| compound | space group | case | lab value | functional | remark | result |
|---|---|---|---|---|---|---|
| platinum diselenide (PtSe$_2$) | P-3m1, trigonal | - | - | HSEsol | the highest polar mode's | TO phonon frequency at Γ 245 cm-1 |
| PrNi | Cmcm | - | a = 3.831, b = 10.543, c = 4.369 Å (diffraction, on the paper's own axes) | vdW-DF-cx | - | lattice constant a 3.803 Å; unit-cell parameter b 10.513 Å; unit-cell parameter c 4.281 Å |
| chalcopyrite silver aluminum sulfide | - | - | volume = 20.80 Å³/atom (diffraction) | HSE06 | - | average volume per atom 21 Å³ per atom |
| LuCd$_4$O(BO$_3$)$_3$ | Cm, monoclinic | - | - | HSE06 | - | calculated E$_{gap}$ 3.7 eV |
| tetragonal barium tungstate | - | - | - | PBE0 | the highest polar mode's | TO phonon frequency at Γ 821 cm-1 |
| EuZnGeS$_4$ | Fddd, orthorhombic | - | - | r²SCAN+D4 | - | Eu spin moment 6.82 Bohr magnetons |
| triiron silicide (Fe$_3$Si) | Fm-3m, cubic | - | ordered moment = 2.15 μB (Cu2MnAl type, for Fe, Fe II site) | BLYP | - | Fe spin moment 2.53 Bohr magnetons |
| zircon (ZrSiO$_4$) | - | - | electronic permittivity = 3.84 (zircon, at optical frequencies, approximate) | r2SCAN | - | optical dielectric constant 3.86 |
| Ba2CuTeO6 | C2/m | - | - | r2SCAN | - | E$_f$ -2.0 eV/atom |
| sodium metaborate (NaBO$_2$) | R-3c, rhombohedral | - | volume = 11.08 Å³/atom (diffraction) | PBE+D3 | - | average volume per atom 11 Å³ per atom |
| Cs$_2$In$_2$(Te$_4$O$_{10}$)(TeO$_3$)$_2$ | P-1, triclinic | structure relaxed at the r²SCAN level | - | r²SCANh | - | calculated E$_g$^dir 4.32 eV |
| zircon-type lutetium phosphate | - | - | C33 = 382 GPa (Brillouin scattering), C44 = 84.6 GPa (Brillouin scattering), C66 = 21.7 GPa (Brillouin scattering) | HSEsol | - | elastic tensor component C$_{33}$ 410 GPa; elastic tensor component C$_{44}$ 87.4 GPa; elastic tensor component C$_{66}$ 23.2 GPa |